| Formula | Symmetry | Case | Theory | Remark | Result | lab value |
|---|---|---|---|---|---|---|
| trigonal MgCu5O6 | P3m1, No. 156 | - | MACE-MPA-0 (machine-learned potential) | - | E_form -0.9 eV/atom | - |
| B1 LuSe | - | - | PBE | - | density of states N(E) averaged over approximately EF ± 0.2 eV 0.489 states/eV per atom; ⟨vF⟩ 8.402 10⁵ m/s | - |
| bct Sn | I4/mmm | -1.2% uniaxial strain along [100] | WC+SOC | - | density of states N(E) averaged over approximately EF ± 0.2 eV 0.558 states/eV per atom; ⟨vF⟩ 14.51 10⁵ m/s | - |
| tetragonal CrN | I4/mmm, No. 139 | -3% biaxial strain in the (001) plane | CHGNet 0.3.0 (machine-learned potential) | - | E(ε) − E(0) 10.29 meV per atom; mean in-plane stress σ∥ (positive = tensile) -6.228 GPa | - |
| Zn6GaAl3O12 | Cm | -1% biaxial strain in the (001) plane | SevenNet-l3i5 (machine-learned potential) | - | E(ε) − E(0) 1.454 meV per atom; mean in-plane stress σ∥ (positive = tensile) -2.096 GPa | - |
| WMo2ReS8 | P3m1 | +1% biaxial strain in the (0001) plane | PBE | - | net spin moment 0.0 Bohr magnetons per atom | - |
| argutite (GeO2) | - | +1.5% biaxial strain in the (110) plane | MACE-MPA-0 (machine-learned potential) | - | wavenumber of the lowest-lying optical phonon at the Brillouin zone centre (negative if imaginary) 166.4 cm^-1 | - |
| rhombohedral YAlO3 | R32, No. 155 | at 4 GPa | PBEsol | - | cell volume per atom 11 Å^3/atom | YAlO3 (P63/mmc) at ambient pressure: volume = 12.34 Å³/atom (diffraction) |
| 3C-BaCrO3 | - | - | LDA | not the ground state | net spin moment 0.4 Bohr magnetons per atom | - |
| WMo2Si6 | C222 | -1.5% biaxial strain in the (010) plane | HSEsol | - | theoretical electronic band gap 0.4 eV | - |
| monoclinic In4Al2As3Sb3 | Cm, No. 8 | - | PBE | - | cell volume per atom 31 Å^3/atom | - |
| Pb2ZrTiO6 | Fm-3m | at 7.5 GPa | MACE-MPA-0 (machine-learned potential) | - | cell volume per atom 13 Å^3/atom | - |
| monoclinic Zn2CdGa2GeO8 | Cm, No. 8 | -0.5% uniaxial strain along [010] | PBE | - | unit-cell parameter a 17.72 Å; unit-cell edge length b 3.183 Å; c lattice constant 5.821 Å; mass per unit volume 5.917 g cm⁻³; average nearest-neighbor distance 1.970 Å; minimum first-shell distance around Ga 1.864 Å | - |
| B27 TiSi | - | +0.75% uniaxial strain along [001] | PBE | - | density of states N(E) averaged over approximately EF ± 0.2 eV 0.320 states/eV per atom; E(ε) − E(0) 0.658 meV per atom; σ (uniaxial, tension positive) 2.002 GPa | - |
| orthorhombic CuZr | Cmcm, No. 63 | +1% uniaxial strain along [001] | MEAM (force field) | doubtful: it relaxed to a cell whose proportions differ from the given one's by over 8% | cell volume per atom 18 Å^3/atom | - |
| half-Heusler ZrCoSb | F-43m, No. 216 | - | PBEsol | without LO-TO splitting | maximum zone-center phonon frequency (no LO-TO splitting) 238 cm^-1 | - |
| tetragonal Ge3Sn | P-4m2, No. 115 | +2% biaxial strain in the (100) plane | PBE | - | theoretical electronic band gap 0.0 eV | - |
| YAl2N3 | Cmc21 | +2% uniaxial strain along [010], other dimensions held | PBEsol | - | average nearest-neighbor distance 1.963 Å; minimum first-shell distance around Y 2.260 Å; longest Y bond length in the first coordination shell 2.400 Å | - |
| rock-salt TiN | Fm-3m, No. 225 | +1% uniaxial strain along [001] | PBEsol | - | mass per unit volume 5.484 g cm⁻³; average nearest-neighbor distance 2.100 Å; minimum first-shell distance around Ti 2.100 Å; longest Ti bond length in the first coordination shell 2.124 Å; average Poisson strain -0.147 % | unstrained TiN (Fm-3m): density = 5.43 g/cm³ (theoretical (fully dense) value) |
| trigonal Hf5VC4 | P-3m1, No. 164 | - | PBEsol | - | E_form -0.7 eV/atom | - |
| rhombohedral Mg2SnSiO6 | R3, No. 146 | - | MACE-MPA-0 (machine-learned potential) | - | modulus of rigidity (Hill average) 84.72 GPa; VRH-averaged elastic modulus E 214.9 GPa; C11 323.0 GPa; C12 125.0 GPa; C13 66.64 GPa; C33 253.8 GPa | - |
| tetragonal Y2Sc5GaN8 | P4/mmm, No. 123 | - | r2SCAN | - | cell volume per atom 12 Å^3/atom | - |
| cubic YP | Fm-3m, No. 225 | - | AM05 | - | compression modulus 90 GPa | - |
| monoclinic TiSn3S4Se4 | C2/m, No. 12 | +2% biaxial strain in the (010) plane | PBEsol | - | cell volume per atom 24 Å^3/atom | - |